Compound, Symmetry, Case, lab value, Functional, Remark, Result
Li2BiNbO6, R-3, -, -, PBE0, -, calculated smallest direct gap 3.886 eV
GeSiO4, P321, +2% uniaxial strain along [0001], -, GGA-PBEsol, -, volume 16.9 Å³ per atom
SnO2, Fd-3m, -, "SnO2 (rutile, P42/mnm): band gap = 3.7 eV", HSE06, -, calculated band gap 3.67 eV
MgZnO2, P3m1, -, -, GGA-PBE, -, formation energy -2.05 eV per atom
TaSi, Cmmm, -, -, LDA, -, density 11.42 g/cm³; mean distance to the nearest neighbour 2.566 Å; lattice constant a 3.514 Å; lattice constant b 4.624 Å; lattice constant c 3.740 Å; mean distance from the Ta site to its 12 nearest neighbours 2.814 Å
Hf3Zr2N5, R-3m, uniaxial [010] strain of -3%, -, PET-OMat-S (machine-learned potential), -, "energy relative to the unstrained cell 10.73 meV/atom; uniaxial stress, positive in tension -10.05 GPa"
Bi5SbSe6, P3m1, +2.25% shear deformation between [1-100] and [0001], -, PBE+D3(BJ), -, energy relative to the unstrained cell 1.498 meV/atom; shear stress 0.768 GPa
HfTiS2Se2, -, "isolated sheet, strained +6% along both in-plane axes", -, GGA-PBE, -, "energy relative to the unstrained cell 62.63 meV/atom; mean in-plane stress, positive in tension 4.064 N/m"
In2GaAlS6, R3, -, -, HSE06@PBE, -, calculated smallest direct gap 2.029 eV
In2PSb, P-4m2, -, -, PBE0, "doubtful: the run may have ended in a false, metastable or unconverged electronic or spin state", calculated band gap 0.00 eV
TaNbO5, Pmm2, -, -, r²SCAN, -, volume 13.9 Å³ per atom
GaAs, P63mc, fixed GaP cell, -, GGA-PBEsol, -, lowest optical phonon at the zone centre (negative if imaginary) 32.97 cm⁻¹
WHfSi2, Pmc21, -, -, LAK, -, density of states within about 0.2 eV of the Fermi level 0.556 states/eV per atom
ZnO, P4/nmm, -, -, r²SCAN, doubtful, density of states within about 0.2 eV of the Fermi level 0.022 states/eV per atom
AsI3, R-3, -1% uniaxial strain along [1-100], unstrained AsI3 (R-3): volume = 40.19 Å³/atom (diffraction), rev-vdW-DF2, -, volume 36.6 Å³ per atom
HgZnSSe, P3m1, under biaxial strain of -0.8% in the (0001) plane, -, PET-MAD-S 1.6 (machine-learned potential), -, lowest optical phonon at the zone centre (negative if imaginary) 17.02 cm⁻¹